Simulation summary

According to r²SCAN, nitrogen incorporated on the oxygen sublattice (next to 1 Ge and 2 Hf) in hafnium germanate (HfGeO$_4$) (Cmmm, No. 65) (25% N) has a M$_{tot}$ per cell of 1 μ_B and a maximum local spin moment of 0.580 μ_B. According to AM05, the (101) facet of niobium disulfide (NbS$_2$) (P4$_2$/mnm, No. 136) (8.7 Å film) (remark: doubtful) has a mean density of states in a window of roughly ±0.2 eV centred on E$_F$ of 0.357 states/eV per atom. At the PBEsol level, LaPd$_2$Al$_2$ (P4/nmm, No. 129) shows a formation energy of -0.84 eV atom⁻¹. According to rev-vdW-DF2, an ultrathin sheet of Hf$_2$SSe$_2$Te (Cm, No. 8) (1 layer) (remark: doubtful: differences from other cells or methods may come from unequal k-meshes, smearings or other settings) has a mean density of states in a window of roughly ±0.2 eV centred on E$_F$ of 0.103 states/eV per atom. At the Stillinger-Weber (force field) level, the (11$\bar{2}$0) facet of Cd$_2$SSe (P3m1, No. 156) (8.6 Å film) shows a γ$_{surf}$ of 0.84 J m-2. According to MACE-MPA-0+D3(BJ) (machine-learned potential), a neutral selenium monovacancy (next to 2 S) in selenium monosulfide (SeS) (P2, No. 3) (24-atom cell, Se-rich) (remark: doubtful: it relaxed to a cell whose proportions differ from the given one's by over 8%) has an energy of formation of 0.88 eV. At the PET-MAD-S 1.6+D3(BJ) (machine-learned potential) level, arsenic incorporated on the sulfur sublattice (site 3 of 3) in W$_2$S$_3$Se (P3m1, No. 156) (1 in 12) shows a substitutional energy of 1.63 eV. According to PET-OMAD-S (machine-learned potential), NbV2As (Ama2) has an atomic volume of 14.1 Å3/atom. At the PBE level, the (010) facet of AuCuSn$_8$ (C222, No. 21) (12.2 Å film) shows a WF of 4.01 eV. At the PBE+D3(BJ) level, the (0001) surface of CaMg2Sb2 (P-3m1) (14.9 Å film) shows an ionization potential of 3.88 eV. According to PBE, the (010) facet of PbSiGe$_2$ (Cm, No. 8) (4.2 Å film) has a computed min. direct gap of 0.728 eV. According to PBEsol, the (11$\bar{2}$0) facet of CdZnSe$_2$ (P3m1, No. 156) (8.3 Å film) has a computed E$_g$ of 1.75 eV. When bulk CdZnSe2 (alloy, F-43m) is measured, the band gap is 2.1 eV (experimental value quoted from Adachi's 2009 compilation). At the r2SCAN+D3(BJ) level, a neutral selenium monovacancy (site 1 of 2) in rhombohedral indium monoselenide (28-atom cell) shows an average outward movement of the atoms coordinating the defect site of -0.318 Å and a maximum host-atom displacement of 0.363 Å. At the PBE level, CeHf3O8 (Pm-3m) (remark: doubtful: the cell and its end members may not have kept one structure) shows a mixing enthalpy with respect to Fm$\bar{3}$m CeO$_2$ and Fm$\bar{3}$m HfO$_2$ of 52.77 meV per atom. According to LDA, nickel monoaluminide (NiAl) (R$\bar{3}$m, No. 166) (remark: doubtful: it includes the strain energy of another functional's geometry) has a formation energy of -0.40 eV atom⁻¹. In the lab, NiAl (Pm-3m) shows a formation enthalpy of -118.5 kJ/mol (298 K). According to PBE, a film, in (001) orientation, of LiAg (about 9 Å thick, with Cd for the outermost Ag) has a mean distance to the closest neighbouring atom of 2.785 Å, a height difference Δz between the highest and lowest atoms of 7.943 Å and a substituent–host nearest-neighbor distance in the film of 2.847 Å. At the LDA level, the (100) surface of GaB2N3 (Imm2) (8.2 Å film) shows an ionization potential of 6.10 eV. According to PBEsol, the (11-20) surface of CuPt-ordered InGaSb2 (R3m) (4.4 Å film) has an EA of 3.59 eV. At the AM05 level, a neutral tin monovacancy in TiSnS$_4$ (I$\bar{4}$, No. 82) (30-atom cell, from the pure elements) (remark: doubtful: it includes the strain energy of another functional's geometry) shows an energy of formation of 1.80 eV. At the r2SCAN+D3(BJ) level, BiSb₃STeSe₄ (Cm) (remark: doubtful: it includes the strain energy of another functional's geometry) shows a formation energy of -0.26 eV atom⁻¹. According to HSE06, an ultrathin sheet of TiAsCl has a computed largest energy gap near the Fermi level of 1.327 eV and a computed energy gap between occupied and unoccupied states of 1.327 eV. According to r2SCAN+rVV10, a neutral yttrium monovacancy in YSc$_2$N$_3$ (P4/mmm, No. 123) (48-atom cell) (remark: doubtful: the moment doesn't fit the electron count, so bands are partly filled on this k-mesh) has a M$_{tot}$ per cell of 2.325 μ_B and a maximum local spin moment of 0.291 μ_B. According to rSCAN, potassium strontium vanadate (KSrVO$_4$) (Pnma, No. 62) (remark: doubtful: it includes the strain energy of another functional's geometry) has a formation energy of -2.84 eV atom⁻¹. According to vdW-DF-cx, HfSSe (P3m1, No. 156) (remark: doubtful: it includes the strain energy of another functional's geometry) has a formation energy of -1.61 eV atom⁻¹.